{"compound": "wurtzite zinc(II) sulfide", "space_group": "P63mc, No. 186", "system": "biaxially strained by +3% in the (11-20) plane", "measured": "unstrained ZnS (P63mc): electron mass 0.28 m_e (experimental value quoted from Madelung's 1992 compilation)", "method": "r2SCAN", "mean electron mass [m_e]": 0.19}
{"compound": "Zr2PtS6", "space_group": "P-31m, No. 162", "system": "biaxially strained by +1% in the (0001) plane", "method": "PET-MAD-S 1.6+D3(BJ) (machine-learned potential)", "volume [Å³/atom]": 22.1}
{"compound": "C8O4Te2", "space_group": "Pnnm, No. 58", "system": "biaxially strained by +2% in the (001) plane", "method": "rVV10", "volume [Å³/atom]": 16.5}
{"compound": "C14H18Br2At2N2", "space_group": "P-1, No. 2", "system": "uniaxially strained by +1.5% along [100], zero transverse strain", "method": "PBEsol", "calculated smallest direct gap [eV]": 2.428}
{"compound": "InAl2N2Sb", "space_group": "P3m1", "method": "LDA", "volume [Å³/atom]": 16.8}
{"compound": "MnPt9Au2", "space_group": "P4/mmm", "system": "+0.75% biaxial strain in the (100) plane", "method": "PBEsol+DMFT", "largest lasting moment of a d shell in the paramagnet [μB]": 4.026, "largest instantaneous moment of a d shell [μB]": 4.127}
{"compound": "Mg2CdZnTe4", "space_group": "Cm", "method": "rVV10", "calculated band gap [eV]": 1.12}
{"compound": "Fe2Ir", "space_group": "C2/m", "method": "PBEsol", "calculated band gap [eV]": 0.00}
{"compound": "MgTe", "space_group": "F-43m", "system": "at 1.5 GPa", "measured": "MgTe (zincblende, F-43m) at ambient pressure: a = 6.42 Å; MgTe (β, wurtzite, P63mc) at ambient pressure: density 3.81 g/cm³", "method": "HSE06", "lattice constant a [Å]": 6.379, "density [g/cm³]": 3.888, "mean distance to the nearest neighbour [Å]": 2.762, "shortest distance from Te to its first shell of neighbours [Å]": 2.762, "longest distance from Te to its first shell of neighbours [Å]": 2.762, "change in volume [%]": -3.646}
{"compound": "SnGe3Se3Te", "space_group": "Amm2, No. 38", "system": "biaxially strained by +1% in the (100) plane", "method": "HSE06", "calculated band gap [eV]": 0.48}
{"compound": "SrLaGaO4 (strontium lanthanum gallate)", "space_group": "I4mm, No. 107", "method": "DSH", "calculated band gap [eV]": 6.02}
{"compound": "PtTe2 (platinum ditelluride)", "space_group": "P21/c, No. 14", "method": "r²SCAN+rVV10", "density of states within about 0.2 eV of the Fermi level [states/eV per atom]": 0.409, "shear modulus (Hill average) [GPa]": 24.47, "Young's modulus (Hill average) [GPa]": 66.69, "Poisson's ratio (Hill average)": 0.362}
{"compound": "In2AlAs3", "space_group": "Cm", "system": "on the lattice of In2AlSb3", "method": "PBEsol", "remark": "doubtful", "density of states within about 0.2 eV of the Fermi level [states/eV per atom]": 0.352}
{"compound": "BaSb3", "space_group": "P21/c, No. 14", "method": "PBEsol", "volume [Å³/atom]": 34.7}
{"compound": "CaLaBiZrO6", "space_group": "R3", "method": "BLYP", "volume [Å³/atom]": 16.1}
{"compound": "PS3F", "space_group": "Pc", "system": "+2.4% biaxial strain in the (100) plane", "method": "rev-vdW-DF2", "hole mass (harmonic mean over directions) [m_e]": 1.161, "energy relative to the unstrained cell [meV/atom]": 1.635, "mean in-plane stress, positive in tension [GPa]": 0.466}